LDA predicts that Al₂GaScN₄ in Cm has a directional harmonic mean hole mass ⟨1/m_h*⟩⁻¹ of 2.224 mₑ.
vdW-DF3-opt1 gives YTlTe₂ in R3m an E_form of -1.0 eV atom⁻¹.
r²SCAN gives Cd₃SSe₂ in P3m1 an atomic volume of 28 Å3/atom.
HSEsol gives HgTe in F-43m an atomic volume of 34 Å3/atom. Experimentally, HgTe (F-43m) has a volume of 33.85 Å³/atom (diffraction).
LDA predicts that MoRh6Ga in P4/mmm (remark: doubtful: it includes the strain energy of another functional's geometry) has an E_form of -0.3 eV atom⁻¹.
HSE gives GaCu₂Rh in P4/mmm a Θ_D (elastic) of 393.2 K.
GGA-PBEsol gives SnPd₂Nb in Fm3̄m (remark: doubtful: the cell is unstable against strain in DFT) a c11 of 163.5 GPa, a c12 of 194.7 GPa and a c44 of 80.83 GPa.
r²SCAN gives SnGe in P4/nmm (remark: doubtful: it includes the strain energy of another functional's geometry) an E_form of 0.4 eV atom⁻¹.